| Formula | Space group | Functional | Remark | Result | measured |
|---|---|---|---|---|---|
| GaSb(111)A/rhombohedral Al$_{2}$O$_{3}$(0001) stack | - | r2SCAN+rVV10 | - | work of separation 0.856 J/m²; shortest distance across 2.18 Å; interface dipole 1.27 eV | - |
| I41/amd HfSiO4(100) on P43212 Y2Ge2O7(100) | - | r2SCAN+rVV10 | - | work of separation 1.47 J/m²; shortest distance across 1.88 Å; interface dipole -0.177 eV | - |
| Ti$_{5}$Ge$_{3}$/CdTe(001) contact | - | r²SCAN | - | interface energy 0.692 J/m² | - |
| amorphous Ta0.6Hf0.4O2.3 on GaN | - | r²SCAN | a learned potential made the glass | insulator density 7.55 g/cm³; insulator's optical permittivity 4.01 | - |
| PaN(111)/YPO$_{4}$(100) contact | - | r2SCAN+rVV10 with HSE06 band edges | this method failed a lab check: a barrier's change between two metals on one substrate | electron barrier 2.60 eV; hole barrier 5.27 eV | - |
| PtSe$_{2}$(0001)/CaTe(100) contact | - | r2SCAN+rVV10 with HSE06 band edges | this method failed a lab check: a barrier's change between two metals on one substrate | electron barrier 1.83 eV; hole barrier 0.192 eV | - |
| MoSe$_{2}$/PtO$_{2}$ van der Waals heterostructure | - | r2SCAN+rVV10 | - | binding energy 18.0 meV/Å²; spacing 3.05 Å; interface dipole -0.201 eV | - |
| LaTaO$_{4}$(001)/SiS$_{2}$(010) | - | r2SCAN+rVV10 with HSE06 band edges | - | valence offset (film less substrate) 0.0196 eV; conduction offset (film less substrate) 1.14 eV | - |
| R-3m GaGeTe(0001) on F-43m ZnSe(111)B, fit 2 | - | r2SCAN+rVV10 | - | work of separation 0.447 J/m²; shortest distance across 2.63 Å; interface dipole -0.853 eV | - |
| InAs/In0.625Ga0.375As0.5625Sb0.4375 on In0.6875Ga0.3125As(001) | - | HSE06+SOC | - | electron barrier from the first layer into the second 0.331 eV; hole barrier from the first layer into the second -0.391 eV; theoretical first layer's gap 0.318 eV; theoretical second layer's gap 0.258 eV | - |
| monolayer MoS$_{2}$ contacted by Td-MoTe$_{2}$ | - | r2SCAN+rVV10 | - | unrelaxed work of separation 0.274 J/m²; spacing 3.42 Å; work function of the contact 4.72 eV; change of vacuum level on adding the sheet 0.128 eV | - |
| C2/m Ni3Sn4(001) on I-43d Sc4C3(110) | - | r2SCAN+rVV10 | - | shortest distance across 1.85 Å; interface dipole 1.23 eV | - |
| Au(111)/Ba$_{2}$HfS$_{4}$(001) stack | - | r2SCAN+rVV10 | - | shortest distance across 2.58 Å; interface dipole 1.98 eV | - |
| Pt(100)/ZnO(10$\bar{1}$0) stack | - | r2SCAN+rVV10 | this method failed a lab check: work of separation | work of separation 2.14 J/m² | - |
| LaCuO$_{2}$(01$\bar{1}$2)/CaSe(100) | - | r2SCAN+rVV10 with HSE06 band edges | - | valence offset (film less substrate) -0.797 eV; conduction offset (film less substrate) 0.174 eV | - |
| Mo$_{3}$Si(110)/cubic ZnS(110) stack | - | r2SCAN+rVV10 | - | shortest distance across 2.36 Å; interface dipole -0.574 eV | - |
| P21/m Bi2In4S9(001) on Fd-3m Ge(110) | - | r2SCAN+rVV10 | - | work of separation 1.33 J/m²; shortest distance across 2.22 Å; interface dipole -0.319 eV | - |
| RuSi(110)/SnO$_{2}$(110) stack, coincidence cell 4 | - | r2SCAN+rVV10 | - | work of separation 1.78 J/m²; shortest distance across 1.72 Å; interface dipole -0.786 eV | - |
| Pm-3m NdCd(111) on P6/mmm CoSn(0001) | - | r2SCAN+rVV10 | - | work of separation 3.10 J/m²; shortest distance across 2.62 Å; contact potential -0.792 eV | - |
| Mg(0001)/monoclinic MoO$_{2}$(10$\bar{1}$) stack, coincidence cell 3 | - | r2SCAN+rVV10 | - | work of separation 2.26 J/m²; shortest distance across 1.98 Å; contact potential -0.915 eV | - |
| YAg(100)/Ti$_{5}$Al$_{2}$C$_{3}$(0001) stack, coincidence cell 2 | - | r2SCAN+rVV10 | - | work of separation 3.18 J/m²; shortest distance across 2.70 Å; contact potential -0.733 eV | - |
| Na$_{2}$Te(110)/LiAlGe(110) stack | - | r2SCAN+rVV10 | - | work of separation 0.500 J/m²; shortest distance across 2.71 Å; interface dipole -0.704 eV | - |
| InAlAs (In fraction 0.625)/GaAsSb (Sb fraction 0.6875) heterostructure, strained to InP (001) | - | HSE06+SOC | - | electron barrier from the first layer into the second 0.237 eV; hole barrier from the first layer into the second -0.733 eV; theoretical first layer's gap 1.15 eV; theoretical second layer's gap 0.652 eV | - |
| CaPtGa | Pnma | r²SCAN | - | volume 19.8 Å³ per atom | volume 20.14 Å³/atom (diffraction) |